First-principles data

Compound; Space group; Case; lab value; Functional; Remark; Result
Al7As5Sb2; R3m; -; -; r2SCAN+SOC; doubtful: it includes the strain energy of another functional's geometry; ΔEf -0.49 eV per atom
ThHf2O3I6; Cm; -; -; rVV10; -; V/N 26.2 Å3/atom
ScBaGeF; P4/nmm; (110)-plane biaxial strain: +2%, cell clamped out of plane; -; DFT-PBEsol; -; calculated smallest direct gap 0.607 eV
Mg3Y6Cu2Ni; Cmmm; -1% biaxial strain in the (010) plane; -; PET-OMat-S (machine-learned potential); without LO-TO splitting; highest phonon wavenumber at q = 0 (without LO–TO splitting) 234 cm⁻¹
AlIn3P4; Pm; -; -; r2SCAN+SOC; -; V/N 24.3 Å3/atom
AlZn2Y; Amm2; -; -; DFT-PBEsol; -; V/N 18.0 Å3/atom
epsilon1-Cu3Ge; -; biaxial ε∥ = +0.75%, (001) plane; -; hybrid DFT (HSE06); -; "electronic density of states near the Fermi level (within about 0.2 eV) 0.199 states/eV per atom; strain energy Es 0.838 meV atom⁻¹; average in-plane normal stress (+ tensile, − compressive) 1.350 GPa"
Co3SiAl2; P4/mmm; -; -; hybrid DFT (HSE06); -; ΔEf -0.50 eV per atom
Ga5NP4; R3m; -; -; GFN1-xTB (tight binding); -; lowest Γ-point phonon frequency excluding acoustic modes (imaginary reported as negative) 49.80 cm⁻¹
CaRb2Cl4; I4/mmm; -; -; rSCAN; -; average electron effective mass 0.45 m_0
NiRhAl2; P3m1; on the lattice of NiCuAl2; -; HSE12+SOC; -; calculated E_gap 0.00 eV
Cu2Te2S; C2/m; biaxial ε∥ = +3%, (001) plane; -; DFT (r2SCAN); -; "longest S bond length in the first coordination shell 2.511 Å; lattice strain perpendicular to the (001) planes -4.280 %"
PdAuTiMg; F-43m; -; -; hybrid DFT (HSE06); -; "electronic density of states near the Fermi level (within about 0.2 eV) 0.559 states/eV per atom; ⟨vF⟩ 5.582 10⁵ m/s"
LaYMn2Os2P4; C222; -; -; hybrid DFT (HSE06); -; lowest Γ-point phonon frequency excluding acoustic modes (imaginary reported as negative) 92.56 cm⁻¹
TaW2B2; P4/mbm; -; -; LAK; -; electronic density of states near the Fermi level (within about 0.2 eV) 0.432 states/eV per atom
La2O3; Pbcn; -; La2O3 (Ia-3): volume = 18.62 Å³/atom (diffraction); DFT-PBEsol; -; V/N 16.8 Å3/atom
Nb; Im-3m; -1% biaxial strain in the (001) plane; unstrained Nb (Im-3m): plasma energy = 7.91 eV (from infrared Drude fit, optical), plasma energy = 7.21 eV (from infrared Drude fit, optical), product of resistivity and mean free path = 3.72 10⁻¹⁶ Ω m² (the material constant of Mayadas et al.); DFT (r2SCAN); -; "electronic density of states near the Fermi level (within about 0.2 eV) 1.460 states/eV per atom; ⟨vF⟩ 5.814 10⁵ m/s; polarization-averaged intraband plasma energy 9.345 eV; in-plane Drude plasma frequency 9.396 eV; c-axis Drude plasma frequency 9.244 eV; ρ0λ averaged over transport directions 3.933 10⁻¹⁶ Ω m²"
V2BiScO8; I-4m2; -; -; DFT (r2SCAN); -; "orientationally averaged effective hole mass (harmonic average) 1.139 m_0; highest Γ-point phonon frequency of the simulation cell 913.3 cm⁻¹; mixing energy relative to BiVO4 and ScVO4 in the I41/amd structure 34.40 meV atom⁻¹"
Al3CuNiIr; P4mm; -; -; DFT-PBEsol; -; ΔEf -0.61 eV per atom
Al2Co3; R-3m; -; -; hybrid DFT (HSE06); -; calculated E_gap 0.00 eV
RbNa2AgSO; Pmn21; -; -; vdW-DF3-opt2; -; orientationally averaged effective hole mass (harmonic average) 2.160 m_0
Ge2PtSe6; C2/m; -; -; rSCAN; -; calculated E_gap 0.55 eV
Ag2Br3Cl; Pm; -; -; BEEF-vdW; doubtful: it relaxed to a cell whose proportions differ from the given one's by over 8%; ΔEf -0.43 eV per atom
Pt2IBr3; P1; -; -; DFT-PBEsol; -; V/N 28.8 Å3/atom